First-principles data

MgZn3W4O16 (space group P2) | r2SCAN | static relative permittivity: 16.7
NbW (space group Cmme) | HSE06 (remark: doubtful: it includes the strain energy of another functional's geometry) | ΔHf: -0.03 eV per atom
Ag2SiSeTe2 (space group Cmc2_1) | PET-MAD-S 1.6 (machine-learned potential) | ΔHf: -0.15 eV per atom
TiCoSi (space group P-62m) | r2SCAN+rVV10 | average volume per atom: 12.6 Å3/atom
FeV (space group Pm-3m), -1% biaxial strain in the (001) plane | LDA | net spin moment: 0.34 μ_B/atom [expt.: unstrained FeV (Pm-3m): saturation moment per atom 0.41 μB (saturation magnetisation)]
rock-salt TaC, uniaxial strain ∥ [111]: +1.5% | HSE06 | average volume per atom: 11.1 Å3/atom [expt.: unstrained TaC (Fm-3m): volume 11.04 Å³/atom (diffraction)]
Ir2Ag5 (space group C2/m) | HSE06 | electronic DOS in a window of about ±0.2 eV centered on the Fermi energy: 0.433 states/eV per atom
Cs4BeBi2 (space group R-3m) | r2SCAN+SOC | ΔHf: -0.43 eV per atom